Calculated properties

Compound; Symmetry; Case; Theory; Remark; Result; measured
GaRhCl6; C2; -; r²SCAN+rVV10; -; "E above hull 0.0 meV/atom; cohesive energy per atom 3.26 eV/atom; theoretical density 3.58 g/cc"; -
CaGeMg3N4; Cm, #8; Li_Ca; DD-RSH-CAM; further charges may be stable; "trap level Et − Ev (0/−1) 0.94 eV; trap depth Ec − Et (0/−1) 1.96 eV"; -
(112)-oriented Ge4La2Pd3Ru surface; P-4m2, #115; top layer PdGe, then La2RuPdGe2; DFT-r2SCAN; -; mean of the two principal surface stresses (tension positive) 1.6 N/m; -
BaO10Sc2Si3; P21/m, #11; -; DFT-r2SCAN; -; mean atomic volume 12.4 Å^3/atom; volume 12.37 Å³/atom (diffraction)